First-principles data

With r2SCAN+rVV10, we obtain for gamma-gallium selenide (R3m, rhombohedral) a volume of 24.6 Å³/atom. As measured, GaSe (P63/mmc) has a volume of 24.13 Å³/atom (diffraction).

With DFT-r2SCAN, we obtain for hexagonal Ir2Si (P63/mmc, hexagonal) (spin polarisation off) a volume of 13.6 Å³/atom.

With DFT-r2SCAN, we obtain for triclinic Tm2ZrNi2 (P-1, triclinic) a volume of 20.0 Å³/atom.

With DFT-r2SCAN, we obtain for tetragonal Co2RhPd2 (I4/mmm, tetragonal) a volume of 13.4 Å³/atom.

With r2SCAN+U, we obtain for NiMnFeSb2(PO4)6 (P1) a volume of 12.4 Å³/atom.

Calculations on orthorhombic scandium monosilicide (Pnma, orthorhombic) with DFT-r2SCAN yield a volume of 18.1 Å³/atom.

With r2SCAN+rVV10, we obtain for tetragonal H2SiCO (I4/m, tetragonal) (spin polarisation off) a volume of 10.0 Å³/atom.

With DFT-r2SCAN, we obtain for trigonal Ti3NbIn2N2 (P3m1, trigonal) a volume of 14.6 Å³/atom.